- O3-NaScO2: DFT (r2SCAN) STH binding energy 0.36 eV, depth of the in-gap state of the self-trapped hole 1.36 eV
- Ga4AlAs5 [Cmc21]: hybrid DFT (HSE06) theoretical energy band gap 1.75 eV; vs experiment: Al0.2Ga0.8As (alloy, F-43m): band gap 1.7 eV (film, host layers of quantum well solar cell)
- rammelsbergite (NiAs2) [Pnnm]: r²SCAN+rVV10 cell volume per atom 16.1 Å³/atom; vs experiment: volume 16.29 Å³/atom (diffraction)
- Si: silicon with 1 F and 2 Si added, structure 3dae2d: DFT (r2SCAN) ΔE vs. initial structure -1.80 eV